DFT results

Within PBEsol, La3Te2S (P-3m1) is found to have a B0 of 69 GPa.
Within r²SCAN, cubic Y4PtIn (F-43m) is found to have a B0 of 66 GPa.
Within r²SCAN, V2AlB6 (P6/mmm) is found to have a B0 of 249 GPa.
orthorhombic Na3AgO2 (Ibam) was studied in r2SCAN+rVV10, where its B0 equals 61 GPa.
Within r2SCAN+rVV10, tetragonal CaCe(AsO4)2 (I-4m2) is found to have a B0 of 126 GPa.
Within r2SCAN+U, Mn2FeTaO6 (R3) is found to have a B0 of 182 GPa.
Within r²SCAN, monoclinic Sc3CoGe3 (C2/m) is found to have a B0 of 106 GPa.
cubic perovskite BaNbO3 (Pm-3m) was studied in r²SCAN, where its B0 equals 185 GPa.
orthorhombic Li3MgGe (Cmcm) was studied in r2SCAN+rVV10, where its B0 equals 36 GPa.
Within r²SCAN, ZrRh3B (Pm-3m) is found to have a B0 of 236 GPa.
Within r²SCAN, cubic MnRu (Pm-3m) is found to have a B0 of 207 GPa.
Within r2SCAN+U+rVV10, BaMn4Cl12 (Im-3) is found to have a B0 of 30 GPa.
Within r2SCAN+rVV10, tetragonal CsCd4P3 (P4/mmm) is found to have a B0 of 36 GPa.
Within r2SCAN+rVV10, monoclinic YBi3S6 (P21/m) is found to have a B0 of 48 GPa.
rhombohedral Ti2PTe2 (R-3m) was studied in r2SCAN+rVV10, where its B0 equals 45 GPa.
Within r²SCAN, orthorhombic Mn5Ga2Si (Cmcm) is found to have a B0 of 96 GPa.
Within r²SCAN, tetragonal ScPdBC (P4/nmm) is found to have a B0 of 171 GPa.
Within r²SCAN, monoclinic Li4Ca3Ge2N6 (C2/m) is found to have a B0 of 97 GPa.
triclinic SrSiO3 (P-1) was studied in r²SCAN, where its B0 equals 88 GPa. Experimentally, SrSiO3 (Pm-3m) has a bulk modulus of 211 GPa (diamond-anvil cell P-V data).
Within r²SCAN, NaCa3MgFeSi4O14 (P1) is found to have a B0 of 83 GPa.
tetragonal TbCoGa5 (P4/mmm) was studied in r²SCAN, where its B0 equals 98 GPa.
Within r²SCAN, alpha-Cu2V2O7 is found to have a B0 of 81 GPa. In experiments on Cu2V2O7 (C2/c), the bulk modulus is 53.9 GPa (single crystal, single-crystal X-ray diffraction in helium).
Ba4SI3 (P2/c) was studied in r²SCAN, where its B0 equals 26 GPa.
orthorhombic La2Hg3Sn3 (Pmmm) was studied in r2SCAN+rVV10, where its B0 equals 62 GPa.
Within r²SCAN, hexagonal ThCo2Ga3 (P6/mmm) is found to have a B0 of 123 GPa.
Within r²SCAN, CaO3 (Aea2) is found to have a B0 of 81 GPa.
mazorite (Ba3(PO4)2) was studied in r2SCAN+rVV10, where its B0 equals 87 GPa.
Sr4V3O10 (I4/mmm) was studied in r²SCAN, where its B0 equals 169 GPa.
Within r²SCAN, orthorhombic K2NaInSb2 (Cmce) is found to have a B0 of 21 GPa.
Within r2SCAN+rVV10, tetragonal AgSnTe2 (P4/mmm) is found to have a B0 of 57 GPa.
Within PBEsol, full-Heusler Ni2HfSn (Fm-3m) is found to have a B0 of 172 GPa.
chalcopyrite CuBSe2 was studied in r²SCAN, where its B0 equals 98 GPa.